Compound  Symmetry  System  Functional  Remark  Volume [Å³/atom]  expt.
PdIn2F5  P4/mmm  +2% biaxial strain in the (001) plane  PBEsol  -  18.9  -
IrFe6Si  R-3m  -  PET-OMat-S (machine-learned potential)  -  11.9  -
Ga2SnTe  I-42d  +1.5% uniaxial strain along [100]  r2SCAN  -  30.1  -
Al5In2P4As3  R3m  -  r2SCAN  -  22.9  -
Cu6Ni5Mn  Immm  -  SevenNet-0 (machine-learned potential)  -  11.5  -
CdAg2SiSe3Te  Cm  -  PBEsol  -  26.3  -
ordered Sn2Ge0.5Si0.5C  Pm  pressurized to 4 GPa  PBEsol  -  20.8  -
Pd3Ti  I4/mmm  -  PET-OMat-S (machine-learned potential)  -  15.2  Pd3Ti (Pm-3m): volume 13.94 Å³/atom (diffraction)
Co4Pt5Cu  P4/mmm  +1% biaxial strain in the (001) plane  LDA  -  12.8  -
GaWF6  F-43m  -  WC  -  17.4  -
Ag2Te2Se  C2/m  -1.5% (001) biaxial strain  PBEsol  -  24.8  -
Ta3Os  Pm-3n  -  OFR2  -  16.8  -
Pd3Co  I4/mmm  -  PET-OMat-S (machine-learned potential)  -  14.4  -
IrCr5  P4/mmm  -2% (100) biaxial strain  PBEsol  -  11.4  -
In3Al3P5Sb  P3m1  -  PBEsol  -  24.1  -
GaCo4  I4/m  spin-unpolarized  PBEsol  -  10.5  -
CFN  Pmmn  -  r²SCAN+D3(BJ)  -  16.4  -
InNaAsH  P63mc  -  r2SCAN  -  21.3  -
C4H8N2O4  C2/m  pressurized to 6 GPa  LDA  -  7.3  C4H8N2O4 (C2/m) at ambient pressure: volume 9.35 Å³/atom (diffraction)
Ga2CuPt4La  C2/m  -  PBEsol  doubtful: it relaxed to a cell whose proportions differ from the given one's by over 8%  17.1  -
BaSeBr  Immm  -  r2SCAN  -  37.0  -
HfBa2GeO6  P4/mmm  uniaxial strain ε = +2% along [100]  MS2  -  13.4  -
SnMnAgTlBr6  R3  -  optPBE-vdW  -  31.9  -
Al5Ru  P4/mmm  -  PET-OMat-S (machine-learned potential)  -  15.6  -